Calculated properties

r2SCAN+rVV10 gives YHo$_2$Rb$_3$Se$_6$ in C2/m, no. 12 a mean atomic volume of 29.9 Å3/atom. r²SCAN gives Er3Cu4Sn4 in Immm a mean atomic volume of 20.1 Å3/atom. In experiments on Na4Mn2(P2O7)F6 (P2/c), the volume is 12.12 Å³/atom (100 K, diffraction). r2SCAN+U predicts that Na4Mn2(P2O7)F6 in P2/c has a mean atomic volume of 12.1 Å3/atom. r²SCAN gives SnBeNa$_2$F$_6$ in P1, no. 1 a mean atomic volume of 13.9 Å3/atom. r²SCAN predicts that LiNa$_5$O$_2$Se in P4/mmm, no. 123 has a mean atomic volume of 19.0 Å3/atom. r²SCAN predicts that Ca2NiPtP2 in Pmc21 has a mean atomic volume of 18.7 Å3/atom. r²SCAN gives OsIrTlO$_6$ in Imma, no. 74 a mean atomic volume of 14.1 Å3/atom. r²SCAN gives Ce3AuS6 in Cmc21 a mean atomic volume of 23.9 Å3/atom. r²SCAN gives GaZr$_2$Hf in P4/mmm, no. 123 a mean atomic volume of 20.3 Å3/atom. r2SCAN+rVV10 predicts that AsS5Cl in P1 has a mean atomic volume of 25.9 Å3/atom. r²SCAN gives Mo8Fe in I4/mmm a mean atomic volume of 15.3 Å3/atom. r²SCAN gives CoLiS$_4$ in P2$_1$/c, no. 14 a mean atomic volume of 15.8 Å3/atom.